lithium titanium oxide (LiTi$_{3}$O$_{4}$) (Pm-3m) / DFT (r2SCAN) / calculated energy band gap: 0.00 eV
ilmenite-type ZnSnO3 (R-3) / hybrid DFT (HSE06) / calculated energy band gap: 3.36 eV [experimental value: band gap = 3.7 eV (powder, optical absorption)]
Cs2CaTa2O7 (R-3m) / hybrid DFT (HSE06) / calculated energy band gap: 5.37 eV
Li3TaS4 (I-42m) / DFT (r2SCAN) / calculated energy band gap: 3.17 eV
high-temperature monoclinic bismuth(III) phosphate / hybrid DFT (HSE06) / calculated energy band gap: 5.29 eV [experimental value: optical gap = 4.2 eV (from a Tauc plot for an indirect gap, at an unstated temperature, by diffuse reflectance, on a powder)]
potassium scandium vanadium oxide (K$_{3}$Sc$_{2}$V$_{3}$O$_{12}$) (P2$_{1}$3) / hybrid DFT (HSE06) / calculated energy band gap: 4.96 eV
Sr$_{2}$H$_{6}$BI (R3m) / hybrid DFT (HSE06) / calculated energy band gap: 4.03 eV
SrSnGeSe4 (P21) / r²SCAN+rVV10 / calculated energy band gap: 1.53 eV